First-principles data

| crystal | symmetry | system | method | remark | result | lab value |
|---|---|---|---|---|---|---|
| In2PSb (010) surface | No. 11 | t_film = 11.0 Å | r2SCAN meta-GGA | - | work function Φ 4.27 eV | - |
| Ga3In5Te2Se6 | No. 1 | substitutional Bi on the Se site (site 3 of 6), site fraction 1/12 | r²SCAN+D3(BJ) | doubtful | net spin magnetic moment per cell 0.333 μB; maximum site-projected spin moment 0.086 μB | - |
| Ti2TaC3 (11-20) surface | No. 164 | t_film = 9.2 Å | SevenNet-0 (machine-learned potential) | - | surface formation energy 3.17 J m-2 | - |
| AgRu2Y4 (0001) surface | No. 166 | t_film = 7.7 Å | optB88-vdW | - | work function Φ 2.79 eV | - |
| SrHOI | P63mc | neutral I interstitial, 32-atom cell, from the pure elements | vdW-DF-C09 | doubtful: it includes the strain energy of another functional's geometry | formation energy E_f 1.15 eV | - |
| PtTi2ScN | No. 140 | - | PET-OMAD-S (machine-learned potential) | without LO-TO splitting | highest Γ-point phonon frequency 569 cm⁻¹ | - |
| Al4GaP2Sb3 | No. 8 | - | HSE06 hybrid DFT | - | theoretical minimum direct band gap 1.641 eV | - |
| Cu3Sr2O5 | No. 65 | - | r²SCAN-L | doubtful: it includes the strain energy of another functional's geometry | E_f -1.66 eV atom⁻¹ | - |
| InPt2Sr2 (010) surface | No. 15 | t_film = 11.9 Å | r²SCAN+SOC | - | work function Φ 3.02 eV | - |
| HgPF6Br | No. 1 | freestanding sheet, 2 monolayers | HSE12+SOC | - | theoretical band-gap energy 1.49 eV | - |
| alpha-cristobalite GeO2 | P41212 | - | r²SCAN+rVV10 | - | cell volume per atom 14.0 Å3/atom | GeO2 (P42/mnm): volume 9.20 Å³/atom (diffraction) |
| Cu4Si (110) surface | No. 87 | t_film = 7.9 Å | DFT-LDA | - | work function Φ 4.10 eV | - |
| PtNa2S2 | No. 71 | - | rev-vdW-DF2 | - | reciprocal of the direction-averaged inverse hole effective mass 1.130 m0 | - |
| InP (indium monophosphide) | No. 136 | (001) face, t_film = 18.7 Å | r2SCAN meta-GGA | - | ionisation energy 5.35 eV | InP (phase not stated): ionisation energy 5.69 eV (photothreshold) |
| GaIn5Se3S3 | No. 8 | freestanding sheet, 1-layer slab | rev-vdW-DF2 | - | ionisation energy 6.08 eV | - |
| Zn3Mg4O7 | No. 146 | substitutional Ag on the Zn site, site fraction 1/6 | TPSS | - | net spin magnetic moment per cell 1 μB; maximum site-projected spin moment 0.399 μB | - |
| Al4Cu2Fe (0001) surface | No. 166 | t_film = 13.2 Å | DFT (PBEsol) | - | work function Φ 4.30 eV | - |
| AgPd2Zr | No. 123 | neutral Ag vacancy, 32-atom supercell | r2SCAN meta-GGA | - | mean outward displacement of first-shell atoms from the defect site -0.042 Å; displacement d_max of the most displaced host atom 0.108 Å | - |
| stannite-type SnHgCu2S4 | - | substitutional Li on the Cu site, site fraction 1/8 | DFT (PBEsol) | - | a-axis length 5.557 Å; unit cell dimension c 10.87 Å; mean distance between the dopant and its 4 nearest neighbours 2.381 Å; ΔV_atom/V_atom 0.762 % | - |
| ZnAu2Pt | No. 123 | substitutional In on the Au site, site fraction 1/16 | DFT (PBEsol) | - | density of states within about 0.4 eV of the Fermi energy 0.204 states/eV per atom | - |
| Co5TaTi6 (001) surface | No. 71 | t_film = 18.9 Å | DFT (PBEsol) | - | magnetization M 0.04 μ_B/atom | - |
| Ga3AlCu8Y2 | No. 115 | - | DFT-LDA | doubtful: it includes the strain energy of another functional's geometry | mixing energy relative to YCu4Al2 and YCu4Ga2 in the I4/mmm structure -3.404 meV atom⁻¹ | - |
| AgPd2Sc3 | No. 123 | - | r2SCAN meta-GGA | - | cell volume per atom 18.6 Å3/atom | - |
| Pd2Ca5Ge | No. 69 | neutral Pd vacancy (site 2 of 2), 32-site supercell, all Δμ = 0 relative to the elemental phases | r²SCAN+SOC | doubtful: it includes the strain energy of another functional's geometry | formation energy E_f 1.83 eV | - |
| AlInPSb (11-20) surface | No. 156 | t_film = 8.5 Å | r2SCAN meta-GGA | - | surface formation energy 0.55 J m-2 | - |
| TeO2 (tellurium(IV) oxide) | No. 43 | (010) face, t_film = 10.6 Å | r²SCAN+rVV10 | - | electron affinity χ 2.61 eV | - |
| NiMoTi2 | No. 123 | - | r2SCAN meta-GGA | - | a-axis length 3.111 Å; unit cell dimension c 6.024 Å; density 7.130 g/cm³; ⟨dNN⟩ 2.662 Å; mean bond length at the Ni site for 8-fold coordination 2.659 Å | - |
| Au2SnBi | - | (001) film, about 8 Å thick ({10-10} on the underlying hexagonal axes), with Sb for the outermost Bi | DFT-LDA | - | theoretical band-gap energy 0.00 eV | - |
| ZnLa3N | No. 167 | substitutional B on the N site, site fraction 1/6 | SG4 | - | density of states within about 0.4 eV of the Fermi energy 0.818 states/eV per atom | - |
| TaZr4N4 | No. 87 | neutral Zr vacancy, 36-site supercell, all Δμ = 0 relative to the elemental phases | r2SCAN meta-GGA | - | formation energy E_f 3.67 eV | - |
| CaSb2S4 | No. 1 | neutral Ca on the Sb site (site 2 of 4), 28-site supercell, all Δμ = 0 relative to the elemental phases | DFT-LDA | doubtful: it includes the strain energy of another functional's geometry | formation energy E_f -3.43 eV | - |
| RbFr2Sb (0001) surface | No. 194 | t_film = 6.0 Å | HISS | doubtful: this k-mesh is coarse for a metal | electron affinity χ 1.48 eV | - |